Formula & Space group & Case & Functional & Remark & Result & lab value \\
\hline
GaO$_6$TaTi & P4$_2$nm, no. 102 & - & evGW0 from r2SCAN & - & lowest direct quasiparticle bandgap at the evGW₀ level 4.09 eV & - \\
CN$_2$Ti$_4$ & Cmcm, no. 63 & (001) face & r2SCAN+rVV10 & - & WF 3.77 eV & - \\
Hf15TaO32 & P1 & - & r²SCAN & - & enthalpy of formation -3.73 eV atom⁻¹ & - \\
Ba$_8$Nb$_7$O$_{24}$ & P$\bar{3}$m1, no. 164 & - & r²SCAN & - & density 6.42 g/cm³; ΔE vs. competing phases -1 meV per atom; energy of cohesion 6.50 eV atom⁻¹; total density of states (TDOS) at E$_F$ 0.12 per eV per atom & - \\
Mg$_3$S$_{16}$SrZn$_{12}$ & I$\bar{4}$3m, no. 217 & (100) face & r²SCAN & - & surface energy σ 0.97 J m-2 & - \\
Hg$_5$In$_2$S$_8$ & I$\bar{4}$m2, no. 119 & - & r²SCAN & - & net spin moment 0.00 μB/atom & - \\
BaCaPb & Pnma, no. 62 & - & r²SCAN & - & energy cost of the most favourable interchange of two atoms of different species 0.64 eV & - \\
L11 CuNi & - & (01$\bar{1}$2) face & r²SCAN & - & surface energy σ 1.89 J m-2 & - \\
La4IrO7 & C2/m & - & r²SCAN & - & elongation ratio of the Wulff shape 1.16; degree of flatness of the equilibrium particle shape 1.086; area fraction of the dominant facet family in the Wulff shape 35 %; area-averaged γ of the equilibrium crystal shape (ECS) 0.85 J m-2; energy of formation for a particle 5 nanometres in size -3.031 eV atom⁻¹; degree of sphericity of the equilibrium crystal habit 0.87 & - \\
PbNd2Si2S8 & Cc & - & HSE & 4f levels left out & computed band gap E$_g$ 3.15 eV & - \\
Ba$_3$F$_{12}$Sc$_2$ & P4/mbm, no. 127 & - & r²SCAN & - & mean atomic volume 14.8 Å^3/atom & - \\
As$_4$TeTh$_5$ & C2/m, no. 12 & - & r²SCAN & - & mean atomic volume 28.0 Å^3/atom & - \\
Au$_3$Ba$_6$Rh & P2$_1$/c, no. 14 & - & r²SCAN & - & net spin moment 0.00 μB/atom & - \\
ilmenite cadmium titanate & - & - & r2SCAN+rVV10 & - & mean atomic volume 11.7 Å^3/atom & volume 11.85 Å³/atom (diffraction) \\
HoKSe$_2$ & R$\bar{3}$m, no. 166 & - & r2SCAN+rVV10 & - & enthalpy of formation -2.06 eV atom⁻¹ & - \\
SrCu4Au8 & I4/mmm & (112) surface & r²SCAN & - & WF 4.39 eV & - \\